[DFT (r2SCAN)] wurtzite indium nitride (remark: doubtful: the gap is so narrow that the bands may be crossed or inverted): computed lowest direct bandgap = 0.076 eV; vs lab value: band gap = 0.7 eV (photoluminescence)
[hybrid DFT (HSE06)] GeBi2Te4 (R3m, rhombohedral), 2D form, 1 layer: computed lowest direct bandgap = 0.900 eV; vs lab value: bulk GeBi2Te4 (trigonal, R-3m): band gap = 0.19 eV
[DFT (r2SCAN)] (100) Si5C3Ge2 surface (C2, monoclinic), 7.6 Å film (remark: doubtful: the cells may differ in a second way, such as a distortion that only some of them made, so their differences needn't come from the stated change): computed lowest direct bandgap = 0.334 eV
[TPSS] (001) sodium antimonite surface (C2/c, monoclinic), 10.9 Å film: computed lowest direct bandgap = 1.832 eV